First-principles data

- CrGeO₅Tb [#55], gap: own, wavelength: 589, thickness: 500: r2SCAN+U with independent particles and r2SCAN+U's gap, at long wavelengths long-wave refractive index by independent particles 2.087, long-wave birefringence by independent particles 0.071
- Ba₅O₁₈Rh₆ [#204]: r²SCAN share of sunlight that a flat surface absorbs 73 %, transmittance of daylight through a film 10 nm thick 74 %, plasmonic quality −ε1/ε2 at 633 nm 0.00, reflectance at 633 nm 16 %, mean ε2 of the transitions between bands from 800 to 2500 nm 12.0, mean absorption of a small sphere in water from 700 to 1350 nm 12.6 μm² per μm³
- AgBiOTe [#129]: HSE06 magnetic moment 0.00 μB per atom
- Ca₃Si₂Zn [#62]: r²SCAN ratio of the second-greatest to the greatest of the three principal plasma energies 0.26, share of sunlight that a flat surface absorbs 54 %, transmittance of daylight through a film 10 nm thick 26 %, plasmonic quality −ε1/ε2 at 633 nm 0.00, reflectance at 633 nm 47 %, contrast of the reflectance between polarisations at 633 nm 3 points
- BBiO₃ [#14]: Boltzmann equation in r2SCAN share of the lattice thermal conductivity that is tunnelling between modes at 300 K by the Boltzmann equation in r2SCAN 17.93 %, ratio of the best direction's lattice thermal conductivity to the worst's at 300 K by the Boltzmann equation in r2SCAN 1.48, lattice thermal conductivity in r2SCAN at 300 K in the worst direction 1.65 W/(m K), mean width of the phonons, as a share of their frequency, at 300 K by the Boltzmann equation in r2SCAN 3.39 %, mean lattice thermal conductivity at 300 K by the Boltzmann equation in r2SCAN 2.06 W/(m K)
- KC2O2N5 [P-1]: r²SCAN (remark: without LO-TO splitting) highest zone-center phonon 1659 cm⁻¹
- AlGaTe₃ [#9]: Boltzmann equation in r2SCAN+rVV10 share of the lattice thermal conductivity that is tunnelling between modes at 300 K by the Boltzmann equation in r2SCAN 1.21 %, ratio of the best direction's lattice thermal conductivity to the worst's at 300 K by the Boltzmann equation in r2SCAN 1.52, lattice thermal conductivity in its worst direction at 300 K by the Boltzmann equation in r2SCAN 3.21 W/(m K), mean width of the phonons, as a share of their frequency, at 300 K by the Boltzmann equation in r2SCAN 0.91 %, mean lattice thermal conductivity at 300 K by the Boltzmann equation in r2SCAN 4.09 W/(m K)
- AlAsSeZn [#160]: derived from AMSET without the carriers' screening of phonons (r2SCAN's bands fitted to HSE06's, with spin-orbit coupling), and from the phonons' Boltzmann equation (r2SCAN) peak figure of merit with holes at 900 K for the lattice scaled from 300 K 0.273
- AgCu2PS4 [I-42m]: r²SCAN magnetic moment 0.00 μB per atom
- Al₂ErO₆Y [#26]: HSE06 (remark: 4f levels left out) computed least direct gap 7.58 eV, computed band gap with spin-orbit coupling 7.49 eV
- LuPd₂Si [#62]: r²SCAN density 10.23 g/cm³, energy above competing phases -34 meV/atom, cohesive energy 5.29 eV/atom, states at Fermi level 0.30 per eV per atom
- GaAl2N3 [Cm]: DD-RSH-CAM with spin-orbit coupling computed band gap 5.40 eV; vs experiment: GaAl2N3 (alloy, P63mc): band gap = 4.87 eV (film, optical transmittance and reflectance)
- CdITe [#12]: HSE06 computed band gap 1.82 eV
- As₃O₃S [#148]: r²SCAN volume 17.6 Å³ per atom
- Cu₂La₃Sn₃ [#63]: r²SCAN shear modulus 39 GPa, Young's modulus 97 GPa
- stannite-type CuInS₄Zn₂: r²SCAN electronic permittivity by r2SCAN 6.56